First-principles data

Task: estimate the optB86b-vdW result for CaAgBr3 in R-3.
Answer: theoretical density 4.42 g/cm^3 and energy above the lowest-energy combination of other phases 26 meV/atom

Task: estimate the DFT-HSE06 result for half-Heusler TaRhSn.
Answer: magnetic moment 0.00 μB per atom

Task: estimate the DFT-r2SCAN result for Nd2O3 in Pmma (remark: 4f levels left out).
Answer: calculated band gap 4.25 eV
As measured, Nd2O3 (P-3m1) has a band gap of 4.4 eV.

Task: estimate the DFT-r2SCAN result for Li3MnPS in I212121, orthorhombic.
Answer: enthalpy of formation -1.03 eV/atom

Q: What does r2SCAN+rVV10 give for CrAsS in P213, cubic?
A: The volume per atom is 17.4 Å3/atom.

Task: estimate the DFT-r2SCAN result for ZnO.
Answer: volume per atom 11.9 Å3/atom
As measured, it has a volume of 11.90 Å³/atom (293 K, diffraction).

Task: estimate the r2SCAN+rVV10 result for Ba2Ca in P-3m1, trigonal.
Answer: volume per atom 55.9 Å3/atom

Task: estimate the r2SCAN+U result for K5Mo11O31 in P2, monoclinic.
Answer: enthalpy of formation -2.03 eV/atom

Task: estimate the r2SCAN+rVV10 result for CdCN2 in R3m, rhombohedral.
Answer: magnetic moment 0.00 μB per atom

Task: estimate the r2SCAN+rVV10 result for KInBr2 in Pnma.
Answer: calculated minimum vertical gap between the valence and conduction bands 2.84 eV

Q: What does r2SCAN+U give for Li2Co3I8 in R-3m, rhombohedral?
A: The magnetic moment is 0.00 μB per atom.

Task: estimate the r2SCAN+rVV10 result for CdMnSe2 in Pna21, orthorhombic.
Answer: calculated band gap 1.80 eV

Q: What does r2SCAN+U give for NaAg3Fe2O6 in C2/m?
A: The theoretical density is 6.10 g/cm^3 and the N(EF) is 0.251 per eV per atom.

Q: What does DFT-r2SCAN give for half-Heusler GdPdBi?
A: The volume per atom is 25.4 Å3/atom.

Q: What does DFT-r2SCAN give for GdRh2Si in Cmcm, orthorhombic?
A: The B0 is 154 GPa.

Task: estimate the DFT-r2SCAN result for Lu12Mg3Ni2 in I4/mmm, tetragonal.
Answer: theoretical density 8.77 g/cm^3, energy above the lowest-energy combination of other phases 40 meV/atom, cohesive energy 4.00 eV/atom and N(EF) 0.78 per eV per atom

Q: What does DFT-PBE give for ScAl(BO3)2 in R-3, rhombohedral?
A: The magnetic moment is 0.00 μB per atom.

Task: estimate the DFT-r2SCAN result for NaAcO2 in Pnma.
Answer: theoretical density 6.63 g/cm^3, energy above the lowest-energy combination of other phases 21 meV/atom and cohesive energy 5.35 eV/atom

Task: estimate the r2SCAN+U result for cubic CoO in Fm-3m, cubic.
Answer: enthalpy of formation -1.23 eV/atom
As measured, it has a formation enthalpy of -237.9 kJ/mol (cubic, 298.15 K).

Task: estimate the PBEsol+U+V result for Fe2VO5 in C2/c, monoclinic (element: Fe).
Answer: average linear-response Hubbard U 6.94 eV, average intersite interaction V with the ligands from linear-response theory 1.14 eV and d character of the VBM (PBEsol+U+V) 17 %

Task: estimate the DFT-r2SCAN result for FeRuP in Pnma, orthorhombic.
Answer: site magnetic moment (max.) 1.72 μ_B, magnetization 0.00 T, absolute DOS spin polarization at EF 0.0 % and energy by which FM order is favored over the best competing order -40 meV per magnetic atom

Task: estimate the r2SCAN+rVV10 result for BaV2O6 in C2/m, monoclinic.
Answer: shear elastic modulus 44 GPa and elastic modulus 112 GPa

Q: What does r2SCAN+rVV10 give for Pt4Se3Cl2 in P-3m1, trigonal?
A: The magnetic moment is 0.00 μB per atom.

Task: estimate the DFT-r2SCAN result for RbPbF3 in Pna21, orthorhombic.
Answer: volume per atom 20.5 Å3/atom